Within GGA-PBE, Ba<sub>2</sub>ZrTiO<sub>6</sub> (P4/mmm) (uniaxial strain ∥ [001]: +1.6%) is found to have a volume of 14.2 Å³ per atom.
Within PBE+U, La3FeSnO8 (Cmcm, No. 63) is found to have a volume of 15.4 Å³ per atom.
Within PBE+U, RbNiSiO4 (Pna21) is found to have a volume of 16.3 Å³ per atom.
Within MACE-MPA-0 (machine-learned potential), ordered Ge<sub>0.125</sub>Si<sub>0.875</sub> (P-43m) (uniaxial strain ∥ [111]: +2%) is found to have a volume of 21.0 Å³ per atom.
Within RPBE, Al2Ta (P6/mmm) is found to have a volume of 16.5 Å³ per atom.
Within GGA-PBEsol, Ti2TaCu3 (P3m1) (at 10 GPa) is found to have a volume of 13.5 Å³ per atom.
Within GGA-PBEsol, In<sub>2</sub>GaBN<sub>4</sub> (Pm) is found to have a volume of 11.6 Å³ per atom.
Within PET-OMat-S (machine-learned potential), NiCu<sub>5</sub> (P4/mmm) (uniaxial strain ∥ [100]: +1%) is found to have a volume of 11.6 Å³ per atom.
Within GGA-PBE, Al<sub>3</sub>PAsSb (P3m1) (uniaxial strain ∥ [11-20]: +2%) is found to have a volume of 24.9 Å³ per atom.
FePt<sub>2</sub>Ni (P4/mmm) was studied in GGA-PBEsol, where its volume equals 13.2 Å³ per atom.
Al<sub>4</sub>Te<sub>2</sub>SeS (P3m1) ((0001) biaxial strain, ε = +1.5%) was studied in PBE+D3(BJ), where its volume equals 27.2 Å³ per atom.
Within r2SCAN meta-GGA, SrSnN<sub>2</sub> (P4/nmm) (at a pressure of 20 GPa) is found to have a volume of 14.5 Å³ per atom.
rutile-type ruthenium oxide was studied in DFT-LDA, where its volume equals 10.1 Å³ per atom. In experiments on it, the volume is 10.45 Å³/atom (diffraction).
TaMo<sub>2</sub>CuAl<sub>7</sub> (Cm) was studied in PET-OMAD-S (machine-learned potential), where its volume equals 14.8 Å³ per atom.
ordered W<sub>0.5</sub>Mo<sub>0.5</sub> (Cmmm) ((010) biaxial strain, ε = +1.5%) was studied in GGA-PBE, where its volume equals 16.2 Å³ per atom.
Within GGA-PBE, TaInS<sub>2</sub> (P-6m2) is found to have a volume of 21.5 Å³ per atom.
TiO2 (P42/nmc) (at 7.5 GPa) was studied in GGA-PBEsol, where its volume equals 9.3 Å³ per atom. When TiO2 (P42/mnm) at ambient pressure is measured, the volume is 10.39 Å³/atom (diffraction).
Within GGA-PBEsol, Zn<sub>5</sub>S<sub>2</sub>Se<sub>2</sub>Te (I-4m2) (uniaxial strain ∥ [001]: +2%) is found to have a volume of 22.2 Å³ per atom.
WSiC2 (P3m1) was studied in r2SCAN meta-GGA, where its volume equals 11.5 Å³ per atom.
ZrTi<sub>2</sub>Nb<sub>2</sub>N<sub>5</sub> (R3m) was studied in PET-OMAD-S (machine-learned potential), where its volume equals 10.3 Å³ per atom.
Within GGA-PBE, ordered Zr<sub>0.75</sub>Ti<sub>0.25</sub>S<sub>2</sub> (Amm2) (at a pressure of 3 GPa) is found to have a volume of 19.5 Å³ per atom.
Sr<sub>2</sub>TiSnO<sub>6</sub> (I4/m) (uniaxial strain ∥ [001]: -0.75%) was studied in GGA-PBEsol, where its volume equals 12.5 Å³ per atom.
Within GGA-PBE, Ag<sub>2</sub>SeP (R-3m) is found to have a volume of 19.5 Å³ per atom.
TiPt<sub>3</sub>Si<sub>4</sub> (Pm) ((001) biaxial strain, ε = -1.5%) was studied in GGA-PBE, where its volume equals 15.3 Å³ per atom.